Simulation summary

crystal; symmetry; system; method; result; experiment
BaV2H5O; I41md; -; r²SCAN; formation energy per atom -0.81 eV atom⁻¹; -
Ba4Nb2O9; Cm; -; r²SCAN; formation energy per atom -3.13 eV atom⁻¹; -
MgRh6P4; P-6m2; -; r²SCAN; mean atomic volume 13.7 Å3/atom; volume 13.69 Å³/atom (diffraction)
gamma-Pb3V2O8; -; -; r2SCAN+U; formation energy per atom -1.99 eV atom⁻¹; Pb3V2O8 (P21/c): formation enthalpy -1.893 eV/atom (298 K)
Cs2CdCoO4; P21/m; -; r2SCAN+U; formation energy per atom -1.34 eV atom⁻¹; -
YMg2 Laves phase; -; -; GGA-PBE; "ρ 2.92 g/cm³; decomposition energy ΔEd (compound minus competing phases) 2 meV/atom; cohesive energy 2.49 eV atom⁻¹; DOS(EF) 1.14 per eV per atom"; -
CoRuF6; P312; -; GGA-PBE; "highest magnetic moment on any atom 2.63 Bohr magnetons; saturation magnetization 0.42 T; lowest energy among non-FM spin configurations, referenced to FM -0.1 meV per magnetic atom"; -
Ba4CuO6; I4/mmm; -; r²SCAN; "ρ 6.22 g/cm³; cohesive energy 4.88 eV atom⁻¹; DOS(EF) 0.22 per eV per atom"; -
Pd2S3Cl; C2/m; -; r2SCAN+rVV10; formation energy per atom -0.41 eV atom⁻¹; -
BaHgO2; P63/mmc; -; r2SCAN+rVV10; "ρ 6.57 g/cm³; decomposition energy ΔEd (compound minus competing phases) -127 meV/atom; cohesive energy 3.96 eV atom⁻¹"; -
Ti2O3; P-4m2; -; GGA-PBE; B0 249 GPa; Ti2O3 (R-3c): bulk modulus 207.6 GPa (adiabatic)
RbTl3Br2Cl2; R-3m; gap: HSE06, wavelength: 589, thickness: 500; r2SCAN+rVV10 with independent particles and HSE06's gap, where absorption reaches 1 per μm; absorption onset (α = 1 μm⁻¹) 3.62 eV; -